Ba2Sr2Se3Te (Pmmm, no. 47) (+1% biaxial strain in the (001) plane) was studied in HSE06, where its cell parameter a equals 4.706 angstrom, its b lattice parameter equals 6.617 angstrom, its cell parameter along the c axis equals 9.279 angstrom, its mass per unit volume equals 4.681 g cm⁻³, its mean nearest-neighbor separation equals 3.264 angstrom and its shortest Ba–neighbor distance in the first coordination shell equals 3.221 angstrom.
Within r²SCAN, BaAl2SnO6 (P4/mmm, no. 123) is found to have a cell parameter a of 3.801 angstrom, a cell parameter along the c axis of 7.379 angstrom, a mass per unit volume of 6.323 g cm⁻³, a mean nearest-neighbor separation of 2.005 angstrom, a shortest O–neighbor distance in the first coordination shell of 1.778 angstrom and a longest O bond length in the first coordination shell of 1.912 angstrom.
Within r²SCAN+D3(BJ), C5H5BO4 (P21/c) is found to have a cell parameter a of 3.610 angstrom, a b lattice parameter of 14.17 angstrom, a cell parameter along the c axis of 11.20 angstrom, a mass per unit volume of 1.633 g cm⁻³, a mean nearest-neighbor separation of 1.142 angstrom and a lattice angle β of the conventional cell of 96.94 degrees. As measured, it has a = 3.66, b = 14.252, c = 11.447 Å (100 K, on the paper's own axes).
Within r²SCAN, Sc3TiP2 (P63/mmc) (at 6 GPa) is found to have a cell parameter a of 3.491 angstrom, a cell parameter along the c axis of 21.69 angstrom, a mass per unit volume of 3.550 g cm⁻³, a mean nearest-neighbor separation of 2.627 angstrom and an avg. NN distance at the P site (6 neighbors) of 2.550 angstrom.
Sc6FeAg2 (Amm2, no. 38) (-0.8% biaxial strain in the (010) plane) was studied in GGA-PBEsol, where its cell parameter a equals 3.466 angstrom, its b lattice parameter equals 14.01 angstrom, its cell parameter along the c axis equals 7.410 angstrom, its mass per unit volume equals 4.998 g cm⁻³, its mean nearest-neighbor separation equals 2.688 angstrom and its shortest Fe–neighbor distance in the first coordination shell equals 2.528 angstrom.
LaPtSn2 (P21/m, no. 11) was studied in GGA-PBEsol, where its cell parameter a equals 4.561 angstrom, its b lattice parameter equals 4.566 angstrom, its cell parameter along the c axis equals 9.670 angstrom, its mass per unit volume equals 9.639 g cm⁻³, its mean nearest-neighbor separation equals 2.793 angstrom and its lattice angle β of the conventional cell equals 102.1 degrees.
HfZr4N5 (I4/mmm) (+1.5% biaxial strain in the (110) plane) was studied in r²SCAN, where its cell parameter a equals 3.247 angstrom, its cell parameter along the c axis equals 23.22 angstrom, its mass per unit volume equals 8.325 g cm⁻³, its mean nearest-neighbor separation equals 2.269 angstrom, its shortest Zr–neighbor distance in the first coordination shell equals 2.272 angstrom and its longest Zr bond length in the first coordination shell equals 2.355 angstrom.
Within GGA-PBEsol, L10 CoPt (-0.75% biaxial strain in the (001) plane) is found to have a cell parameter a of 2.635 angstrom, a cell parameter along the c axis of 3.695 angstrom, a mass per unit volume of 16.44 g cm⁻³, a mean nearest-neighbor separation of 2.624 angstrom, a shortest Pt–neighbor distance in the first coordination shell of 2.624 angstrom and a longest Pt bond length in the first coordination shell of 2.635 angstrom. As measured, unstrained CoPt (P4/mmm) has a = 2.691, c = 3.684 Å (diffraction). As measured, unstrained CoPt (phase not stated) has a density of 15.7 g/cm³ (X-ray density).
Within r²SCAN, AgCu4NiSn2 (Pm, no. 6) is found to have a cell parameter a of 5.486 angstrom, a b lattice parameter of 4.338 angstrom, a cell parameter along the c axis of 5.531 angstrom, a mass per unit volume of 9.346 g cm⁻³, a mean nearest-neighbor separation of 2.602 angstrom and a lattice angle β of the conventional cell of 117.3 degrees.
A15 Nb3Ge was studied in GGA-PBEsol, where its cell parameter a equals 5.102 angstrom, its mass per unit volume equals 8.786 g cm⁻³ and its mean nearest-neighbor separation equals 2.626 angstrom. When it is measured, a = 5.195 Å (A15, neutron irradiated to 6.5e19 n/cm2, mostly amorphized, X-ray diffraction) and the density is 8.47 g/cm³ (β-W type, X-ray density).
antiperovskite Ba3SnO (at 4 GPa) was studied in r²SCAN, where its cell parameter a equals 5.319 angstrom, its mass per unit volume equals 6.033 g cm⁻³, its mean nearest-neighbor separation equals 2.880 angstrom, its shortest Sn–neighbor distance in the first coordination shell equals 3.761 angstrom, its longest Sn bond length in the first coordination shell equals 3.761 angstrom and its relative change in volume ΔV/V0 equals -7.888 %. In the lab, Ba3SnO (antiperovskite, Pm-3m) at ambient pressure shows a = 5.448 Å.
NpFe2Ge2 (I4/mmm, no. 139) was studied in GGA-PBEsol (remark: doubtful), where its cell parameter a equals 3.963 angstrom, its cell parameter along the c axis equals 9.726 angstrom, its mass per unit volume equals 10.74 g cm⁻³ and its mean nearest-neighbor separation equals 2.458 angstrom. As measured, it has a = 3.918 Å (ThCr2Si2 type).